DFT results

At the GGA-PBEsol level, SiC in P6$_{3}$/mmc shows an enthalpy of formation of 0.4 eV/atom. In the lab, SiC (β, cubic, F-43m) shows a formation enthalpy of -65.3 kJ/mol (298 K).
At the PBEsol+D3(BJ) level, Cs2SnCdCl6 in P4/mmm (remark: doubtful: it includes the strain energy of another functional's geometry) shows an enthalpy of formation of -1.6 eV/atom.
At the GGA-PBEsol level, beta-NiGa shows an enthalpy of formation of -0.4 eV/atom. In the lab, it shows a formation enthalpy of -89.81 kJ/mol, or -0.4654 eV/atom (powder, 298 K, direct synthesis calorimetry).
According to PW91, LaNiHgSi in Cmmm (remark: doubtful: it includes the strain energy of another functional's geometry) has an enthalpy of formation of -0.5 eV/atom.
According to GGA-PBE, TlAlPAs in Pmm2 has an enthalpy of formation of -0.2 eV/atom.
According to PET-OMat-S (machine-learned potential), Rb$_{2}$InScSe$_{4}$ in I$\bar{4}$2m has an enthalpy of formation of -1.2 eV/atom.
According to SCAN, SnSi$_{3}$CGe$_{3}$ in Amm2 (remark: doubtful: it includes the strain energy of another functional's geometry) has an enthalpy of formation of 0.4 eV/atom.
At the GGA-PBEsol level, Mg3ZnO4 in C2/m shows an enthalpy of formation of -2.5 eV/atom.
At the GGA-PBE level, BiSbTe$_{3}$ in C2 shows an enthalpy of formation of -0.1 eV/atom.
At the PET-OMAD-S (machine-learned potential) level, AgSnAs in P4$_{2}$/mmc shows an enthalpy of formation of 0.3 eV/atom.
At the GGA-PBE level, Mg2RuO4 in Cmce (remark: doubtful: it includes the strain energy of another functional's geometry) shows an enthalpy of formation of -1.6 eV/atom.
According to GGA-PBE, ScVC$_{2}$ in R$\bar{3}$m has an enthalpy of formation of -0.5 eV/atom.
According to MACE-MPA-0 (machine-learned potential), NiCdInZn in P4mm has an enthalpy of formation of 0.1 eV/atom.
At the DFT-LDA level, In3AlP3Sb in Amm2 shows an enthalpy of formation of -0.1 eV/atom.
According to GGA-PBEsol, BaSrZr$_{2}$O$_{6}$ in Cmmm has an enthalpy of formation of -3.4 eV/atom.
At the PET-OMAD-S+D3(BJ) (machine-learned potential) level, Cd$_{2}$AsI in P3m1 shows an enthalpy of formation of -0.2 eV/atom.
At the PBE+U level, K$_{3}$NiO$_{3}$ in C2/m shows an enthalpy of formation of -1.4 eV/atom.
According to GGA-PBE, CdZn$_{2}$Sc$_{2}$O$_{6}$ in R3m has an enthalpy of formation of -2.2 eV/atom.
According to PBE+D3(BJ), VSnS4 in P3m1 has an enthalpy of formation of -0.6 eV/atom.
According to r2SCAN meta-GGA, ordered WS$_{0.75}$Se$_{1.25}$ in P3m1 (remark: doubtful: it includes the strain energy of another functional's geometry) has an enthalpy of formation of -0.7 eV/atom.
According to MACE-MPA-0 (machine-learned potential), PtNiSi in F-43m has an enthalpy of formation of -0.2 eV/atom.
At the DFT-LDA level, BaCaHf2O6 in Fm-3m shows an enthalpy of formation of -3.7 eV/atom.
According to GGA-PBE, ScGa$_{2}$BAs$_{4}$ in Pm has an enthalpy of formation of -0.2 eV/atom.
According to DFT-LDA, Cs$_{2}$Cd$_{2}$I$_{3}$Br$_{3}$ in R$\bar{3}$m has an enthalpy of formation of -1.4 eV/atom.